orthorhombic Sc2InSe4 in Cmcm, orthorhombic by r2SCAN => max. phonon frequency 284 cm⁻¹, average phonon frequency 138 cm⁻¹, Debye temperature from the mean phonon frequency 264 K, max. phononic bandgap width 0 cm⁻¹, zero-point vibrational energy 25.6 meV atom⁻¹, specific heat cv at 298 K 0.321 J g⁻¹ K⁻¹
orthorhombic sodium tellurate(VI) in Pbcn, orthorhombic by r2SCAN => max. phonon frequency 792 cm⁻¹, maximum ωLO(Γ) 792 cm⁻¹, average phonon frequency 348 cm⁻¹, Debye temperature from the mean phonon frequency 668 K, max. phononic bandgap width 80 cm⁻¹, zero-point vibrational energy 64.8 meV atom⁻¹
CsCl-type YIn by r2SCAN => max. phonon frequency 184 cm⁻¹, average phonon frequency 107 cm⁻¹, Debye temperature from the mean phonon frequency 205 K, max. phononic bandgap width 0 cm⁻¹, zero-point vibrational energy 19.8 meV atom⁻¹, specific heat cv at 298 K 0.239 J g⁻¹ K⁻¹
orthorhombic NaBaP3O9 in P2_12_12_1, orthorhombic by r2SCAN => max. phonon frequency 1324 cm⁻¹, maximum ωLO(Γ) 1324 cm⁻¹, average phonon frequency 488 cm⁻¹, Debye temperature from the mean phonon frequency 937 K, max. phononic bandgap width 99 cm⁻¹, zero-point vibrational energy 90.8 meV atom⁻¹
rhombohedral InAl(BO3)2 in R-3, rhombohedral by r2SCAN => max. phonon frequency 1421 cm⁻¹, maximum ωLO(Γ) 1421 cm⁻¹, average phonon frequency 571 cm⁻¹, Debye temperature from the mean phonon frequency 1095 K, max. phononic bandgap width 287 cm⁻¹, zero-point vibrational energy 106.2 meV atom⁻¹
hexagonal Ti5Ga3 in P6_3/mcm, hexagonal by r2SCAN => max. phonon frequency 319 cm⁻¹, average phonon frequency 197 cm⁻¹, Debye temperature from the mean phonon frequency 377 K, max. phononic bandgap width 0 cm⁻¹, zero-point vibrational energy 36.6 meV atom⁻¹, specific heat cv at 298 K 0.410 J g⁻¹ K⁻¹
chromium aluminium carbide MAX phase by r2SCAN => max. phonon frequency 703 cm⁻¹, average phonon frequency 360 cm⁻¹, Debye temperature from the mean phonon frequency 690 K, max. phononic bandgap width 180 cm⁻¹, zero-point vibrational energy 66.9 meV atom⁻¹, specific heat cv at 298 K 0.538 J g⁻¹ K⁻¹; vs lab value: Debye temperature 673 K (polycrystal, calorimetric, low-temperature heat capacity)
triclinic Ca2Mg(PO4)2·2H2O in P-1, triclinic by r2SCAN => max. phonon frequency 3286 cm⁻¹, maximum ωLO(Γ) 3286 cm⁻¹, average phonon frequency 721 cm⁻¹, Debye temperature from the mean phonon frequency 1383 K, max. phononic bandgap width 1187 cm⁻¹, zero-point vibrational energy 134.1 meV atom⁻¹